According to PBEsol, Hf3 N4 Sc1 in Pm-3m, no. 221 has a bulk modulus of 277 GPa. According to PBEsol, Mo1 Nb3 in Fm-3m, no. 225 has a bulk modulus of 207 GPa. Experiment gives Nb0.75Mo0.25 (alloy, Im-3m) a bulk modulus of 188.8 GPa (298 K, ultrasonic pulse superposition). According to PBEsol, L12 LaPd3 in Pm-3m, no. 221 has a bulk modulus of 131 GPa. At the PBEsol level, rock salt yttrium monosulfide in Fm-3m, no. 225 shows a bulk modulus of 104 GPa. In the lab, it shows a bulk modulus of 93 GPa (powder, high-pressure energy-dispersive XRD).